formula; space group; system; method; remark; result; measured
monoclinic Cu2B2S3Se; C2; substitutional Te on the S site (TeS) (site 2 of 2), 1 out of 12; rVV10; doubtful: it includes the strain energy of another functional's geometry; ΔE_sub 1.83 eV; -
monoclinic WMo3S7Te; Pm; substitutional Bi on the Mo site (BiMo) (site 2 of 3), 1 out of 12; HSE06+D3(BJ); doubtful; total spin magnetic moment of the cell 1 Bohr magnetons; -
tetragonal Ti5MoBi2; I4/mmm; substitutional Ta on the Ti site (TaTi) (14-fold site), 1 out of 20; r2SCAN+SOC; -; mean density of states in a window of roughly ±0.4 eV centred on E_F 0.842 states/eV per atom; -
rhombohedral FrCrSe2; R3m; -; PBEsol+SOC; -; "maximum local spin moment 3.063 Bohr magnetons; max. abs. orbital moment on a single atom 0.002 Bohr magnetons"; -
beta-SrSi2; I4_1/amd; substitutional Zr on the Sr site (ZrSr), 1 out of 10; r2SCAN meta-GGA; -; mean density of states in a window of roughly ±0.4 eV centred on E_F 0.280 states/eV per atom; -
monoclinic Nb2RuTe4 (110); C2/m; thickness t = 10.6 Å; HSE06 hybrid DFT; -; ionisation energy 4.94 eV; -
hexagonal Ti4GaAlN2 (11-20); P-6m2; thickness t = 7.4 Å; r2SCAN+D3(BJ)-ATM+SOC; -; work function φ 3.28 eV; -
zinc-blende ZnTe; -; substitutional C on the Zn site (CZn), 1 out of 16; PET-OMat-S (machine-learned potential); -; ΔE_sub 5.28 eV; -
rhombohedral ScZn3GaO6; R3m; neutral O vacancy (VO) (site 3 of 6), 33-atom cell, μ_i = μ_i(pure element); GGA-PBEsol; -; ΔE_f 4.23 eV; -
CsScUSe5; Cmcm; neutral Sc interstitial, 32-atom cell, from the pure elements; GGA-PBEsol; -; ΔE_f -0.59 eV; -
orthorhombic W3CrB4; Imm2; -; r2SCAN meta-GGA; -; volume 9.9 A^3/atom; -
tetragonal Cu2ZnSnS4; I-4; substitutional C on the S site (CS), 1 out of 16; r2SCAN meta-GGA; -; "computed largest energy gap near the Fermi level 0.353 eV; computed energy gap between occupied and unoccupied states 0.000 eV"; -
tetragonal ZnAl2Se4; P-42m; neutral Al vacancy (VAl), 56-atom supercell; r2SCAN meta-GGA; -; "computed largest energy gap near the Fermi level 0.933 eV; computed energy gap between occupied and unoccupied states 0.850 eV"; undoped ZnAl2Se4 (I-4): band gap 3.52 eV (13 K, optical energy gap)
tetragonal Ta2AuAl; P4/mmm; -; BEEF-vdW; -; volume 17.2 A^3/atom; -
Ag2In; P-62m; -; HSE03; doubtful: the k-mesh, or the interpolation on it, may be too coarse; mean density of states in a window of roughly ±0.4 eV centred on E_F 0.247 states/eV per atom; -
monoclinic Rb2MoO2S2 (001); C2/c; thickness t = 4.2 Å; r2SCAN meta-GGA; -; surface energy per unit area 0.16 J/m^2; -
monoclinic Sn2TiS4Se2; C2/m; -; rVV10; -; formation energy -0.66 eV/atom; -
tetragonal Y4AuAl3 (110); P4/mmm; thickness t = 7.6 Å; TM; -; mean density of states in a window of roughly ±0.2 eV centred on E_F 0.950 states/eV per atom; -
hexagonal ScAg3Al2; P6_3/mmc; neutral C interstitial (C_i), 36-atom supercell; OFR2; -; mean density of states in a window of roughly ±0.4 eV centred on E_F 0.379 states/eV per atom; -
tetragonal Cu2HgO4; I4_1/a; substitutional Ag on the Hg site (AgHg), 1 out of 4; HSEsol; -; "computed largest energy gap near the Fermi level 0.889 eV; computed energy gap between occupied and unoccupied states 0.889 eV; total spin magnetic moment of the cell 1 Bohr magnetons; maximum local spin moment 0.502 Bohr magnetons"; -
HgGa2Se2Te2; C2; neutral Ar interstitial, 35-atom cell; DD-r2SCANH; -; "computed largest energy gap near the Fermi level 1.607 eV; computed energy gap between occupied and unoccupied states 1.607 eV"; -
monoclinic Y6SiAs2Se3; C2/m; neutral Se vacancy (VSe) (site 2 of 2), 36-atom supercell; r2SCAN meta-GGA; -; "average outward displacement of the defect's nearest neighbors 0.006 Å; maximum host-atom displacement 0.031 Å"; -
trigonal Ba2Rh; P-3m1; -; PET-OMAD-S (machine-learned potential); -; formation energy -0.08 eV/atom; -
Pd2AuAgSn4; P-3m1; -; SevenNet-l3i5 (machine-learned potential); -; "VRH shear modulus G 13.34 GPa; Young's modulus E in the Hill approximation 37.78 GPa; elastic stiffness constant C11 87.54 GPa; elastic stiffness constant C12 75.11 GPa; elastic stiffness constant C13 59.74 GPa; elastic stiffness constant C33 111.5 GPa"; -
orthorhombic Ta2Nb6AsP7; Amm2; -; r2SCAN meta-GGA; doubtful: the k-mesh, or the interpolation on it, may be too coarse; unit cell dimension c 23.04 Å; -
Ru3RhAl4; P4/mmm; (110) surface, 8.4 Å film; r2SCAN meta-GGA; -; mean density of states in a window of roughly ±0.2 eV centred on E_F 0.727 states/eV per atom; -
Zr6AlAs2; -; (10-10) film, about 13 Å thick (on the ordered crystal's own axes), with Sc for the outermost Zr; HSE06 hybrid DFT; -; mean density of states in a window of roughly ±0.2 eV centred on E_F 0.509 states/eV per atom; -
Ca2Pd6Si; R-3m; (0001) surface, 10.1 Å film; mBEEF; -; work function φ 4.47 eV; -
tetragonal Ta3Cr (110); P4/mmm; thickness t = 8.9 Å; DFT-LDA; doubtful: it includes the strain energy of another functional's geometry; surface energy per unit area 2.73 J/m^2; -
trigonal MgZn5Se4Te2; P31m; -; PET-OMAD-S (machine-learned potential); -; minimum optical phonon frequency ω_min at the Γ point (imaginary modes negative) 45.20 1/cm; -
orthorhombic MgZr3 (100); Pmmn; thickness t = 10.3 Å; HSE12s; -; work function φ 4.09 eV; -
trigonal Mg3Cu2Zn2P4; P-3m1; substitutional Au on the Zn site (AuZn), 1 out of 8; r2SCAN meta-GGA; -; ΔE_sub 0.57 eV; -